DFT results

## LiNdSb2 (P4/nmm)
r2SCAN meta-GGA results
remark: 4f moments left out
total magnetic moment per atom: 0.00 μ_B/atom

## AgCdVO4 (Pnma)
r2SCAN+rVV10 results
cell volume per atom: 13.2 Å³ per atom
experiment: volume 13.29 Å³/atom (diffraction)

## Ca4Ru6O19 (I23)
r2SCAN meta-GGA results
density ρ: 4.85 g/cm^3
formation energy ΔEcp relative to the most competing phases: 80 meV atom⁻¹
cohesive energy (E_coh): 5.15 eV per atom

## RhSnS (P2_1/c), (11-1) facet
r2SCAN meta-GGA results
remark: may be polar
surface energy per unit area: 1.14 J/m2

## LaCuO3 (R-3c), (10-14) surface
r2SCAN+U results
VBM depth below vacuum: 6.02 eV

## BeCdGe2As4 (I-42m), (103) facet
r2SCAN+rVV10 results
surface energy per unit area: 0.92 J/m2

## ordered ZnSnAs1.5P0.5 (C2), (110) facet
r2SCAN+rVV10 results
remark: may be polar
surface energy per unit area: 0.96 J/m2

## Sc2V3O8 (C2), (201) surface
r2SCAN meta-GGA results
remark: may be polar
surface energy per unit area: 1.00 J/m2

## ZnGa2GeN4 (Pmn2_1), carriers: electrons
full matrix elements in PBEsol, on HSE06's bands results
electron mobility μe (full matrix elements): 1300 cm²/(V s)

## Zn2TeS (I-42d)
r2SCAN+rVV10 results
G-modulus: 30 GPa
Young's modulus (Y): 78 GPa

## BaZn2Si2O7 (Cmcm), (110) facet
r2SCAN meta-GGA results
VBM depth below vacuum: 6.53 eV

## Mg3SbN (Pm-3m)
HSE06 hybrid DFT results
calculated minimum direct band gap: 1.56 eV
calculated electronic band gap Eg with SOC included: 1.26 eV
density ρ: 4.24 g/cm^3
formation energy ΔEcp relative to the most competing phases: -50 meV atom⁻¹
experiment: Mg3SbN (Pm-3m): smallest direct gap 1.3 eV (film, 295 K, optical absorption onset)